DFT results

[PBEsol] rubidium hexafluoroantimonate in R-3: V/N = 23.7 Å³/atom
[r2SCAN] ScAl5N6 in P3m1: V/N = 11.0 Å³/atom
[LDA] Zn2BiS in R-3m: V/N = 19.1 Å³/atom
[BEEF-vdW] rubidium hydrosulfide in Cmcm, at 3 GPa, started as Cmcm: V/N = 22.9 Å³/atom
[SG4] hafnium diselenide in Fddd: V/N = 24.7 Å³/atom
[SCAN+rVV10] GaAl3PAs3 in Cm: V/N = 22.1 Å³/atom
[r2SCAN] Rb4MgP2 in R-3m: V/N = 41.2 Å³/atom
[PBEsol] calcium metaniobate in C2/m: V/N = 13.6 Å³/atom [experimental value: CaNb2O6 (Pbcn): volume = 12.41 Å³/atom (diffraction)]
[HSE06] La2Pd2Sn in Immm: V/N = 24.4 Å³/atom
[GFN1-xTB (tight binding)] C3Si2 in I-4m2: V/N = 10.0 Å³/atom
[GFN1-xTB (tight binding)] Al3BP3As in Pmm2, +0.75% biaxial strain in the (001) plane: V/N = 19.0 Å³/atom
[HSE06] Ag3Au2 in R-3m: V/N = 17.6 Å³/atom